First-principles data

[PBEsol] Pb₄Sn₂S₂TeSe₃ (C2, #5) (remark: doubtful: it relaxed to a cell whose proportions differ from the given one's by over 8%): atomic volume = 27.6 Å³ per atom
[r2SCANh] cesium thallium vanadium selenide (Cs₂TlVSe₄) (I4̄2m, #121), uniaxial strain ε = -1.5% along [110]: atomic volume = 35.9 Å³ per atom
[HSE06] HgCdSSe (Pmm2, #25) (remark: doubtful: it includes the strain energy of another functional's geometry): formation energy per atom = -0.50 eV/atom
[MACE-MPA-0+D3(BJ) (machine-learned potential)] CaOCl (C2/m): atomic volume = 19.4 Å³ per atom
[TM] lanthanum aluminum gallium oxide (LaAlGa₂O₆) (R3̄, #148): CBM effective mass = 0.41 m_e
[LDA] kotulskite (PdTe) (P63/mmc): electronic DOS in a window of about ±0.2 eV centered on the Fermi energy = 0.495 states/eV per atom, mean Fermi speed = 5.970 10⁵ m/s
[TPSS] intermetallic Hf₄IrAu (P4/mmm, #123), uniaxial strain ε = +1% along [001]: electronic DOS in a window of about ±0.2 eV centered on the Fermi energy = 0.505 states/eV per atom
[PBEsol] Cu₂HgSiS₂Se₂ (Fmm2, #42): bulk elastic modulus = 76 GPa
[MACE-MPA-0 (machine-learned potential)] LuZrTi2P2 (I4mm), +1.5% biaxial strain in the (001) plane, other dimensions held: strain-induced change in total energy = 8.365 meV per atom, half-trace of the in-plane stress tensor (compression negative) = 4.995 GPa
[r²SCAN] intermetallic Zr₂AgGa (Fm3̄m, #225): computed bandgap = 0.00 eV
[MACE-MPA-0 (machine-learned potential)] AlAsO₄ (I4̄, #82), using the AlPO₄ cell parameters: bulk elastic modulus = 24 GPa; vs experiment: unstrained AlAsO4 (trigonal, P3121): bulk modulus 36 GPa
[LDA] barium rhodium gallium arsenide (BaRh₂GaAs) (I4mm, #107): electronic DOS in a window of about ±0.2 eV centered on the Fermi energy = 0.313 states/eV per atom
[HSE06+D3] H (I4/mmm) (remark: without LO-TO splitting): highest optical phonon frequency at Γ = 4356 1/cm; vs experiment: H2 (P63/mmc): highest zone-centre phonon 4150 cm⁻¹ (coherent Raman spectroscopy of the Q1(0) vibron)
[PET-OMat-S (machine-learned potential)] intermetallic TiRuNiAl (F4̄3m, #216): bulk elastic modulus = 185 GPa
[HSE06+BSE] Li₄Sr₃Ge₂N₆ (C2/m, #12): real part of the complex refractive index at 589 nm with excitonic effects = 2.442
[HSE06+D3] Li₂TeBr₆ (P3̄1m, #162): highest Gamma-point phonon wavenumber of the calculated cell = 269.0 1/cm
[LDA] intermetallic Pt₅In (P6̄2m, #189): electronic DOS in a window of about ±0.2 eV centered on the Fermi energy = 1.058 states/eV per atom
[PBEsol] Ca₄AsSeSCl (I4̄m2, #119), uniaxial strain ε = -1% along [100] (remark: doubtful): ⟨ε∞⟩ = 6.205, long-wavelength refractive index n∞ averaged over polarisation directions = 2.491
[PBEsol] Ca₄LaB₃O₁₀ (Cm, #8), external pressure of 5 GPa: atomic volume = 12.2 Å³ per atom; vs experiment: Ca4LaB3O10 (Cm) at ambient pressure: volume 13.01 Å³/atom (diffraction)
[HSE06] Ba₃SrAsBiO (Imm2, #44): mean nearest-neighbour (NN) separation for barium = 2.828 angstrom
[PBEsol+DMFT] barium cobalt silver carbide (Ba₂CoAgC) (P4/mmm, #123): largest screened d-shell local moment in the paramagnetic phase = 0.692 μ_B, largest equal-time local magnetic moment of any d shell = 1.492 μ_B, effective mass enhancement = 1.768
[HSEsol] Ca2H2BrI (P4mm): CBM effective mass = 0.54 m_e
[rigid-ion Morse (force field)] barium tin titanium oxide (Ba₃SnTi₂O₉) (P3̄m1, #164): lowest zone-center optical phonon frequency (negative if imaginary) = 116.6 1/cm
[HISS] intermetallic Au₂Cu₂InSn (I4mm, #107): atomic volume = 18.0 Å³ per atom